| compound | space group | case | theory | remark | calculated lowest direct band-gap energy E_dir [eV] | experiment |
|---|---|---|---|---|---|---|
| spinel magnesium scandium sulfide | - | initial structure: I-42d | LDA | - | 1.336 | band gap = 3.0 eV (powder, 300 K, optical) |
| Pb2SnS3 | No. 71 | +4.5% (001) biaxial strain, out-of-plane dimension fixed | LAK | - | 0.992 | - |
| InGa3O6 | Cm | -2.4% biaxial strain in the (100) plane | HSE06@PBE | - | 3.516 | In0.5Ga1.5O3 (alloy, monoclinic beta-Ga2O3 type (dominant), C2/m): band gap = 4.55 eV (film) |
| ordered SnS0.5Se1.5 | No. 10 | (001) plane strained biaxially by +2.4% | HSE06@PBE | doubtful | 1.047 | - |
| sodium hexachloroniobate | - | free-standing 2D crystal, +1.5% in-plane biaxial strain | HSE06@PBE | - | 4.010 | - |
| WMoTe4 | P-6m2 | - | GW (G₀W₀@PBE) | - | 1.259 | - |
| yellow-phase CsSnI3 | Pnma | - | PBE0@PBE | - | 3.373 | - |
| sodium bismuth sulfide | No. 166 | (0001) plane strained biaxially by +2.25% | revPBE | - | 1.572 | NaBiS2 (alloy, Fm-3m): band gap = 1.4 eV (nanostructure, optical absorption) |